Calculated properties

AsTaO4 [#52] by HSE06@PBE → theoretical band gap 4.4 eV
M'-type yttrium tantalate, +2% equibiaxial strain in (010) by HSE06@PBE → theoretical band gap 5.9 eV; vs measured: YTaO4 (P2/c): optical gap 5.1 eV (at an unstated temperature, from absorption and luminescence, on a powder)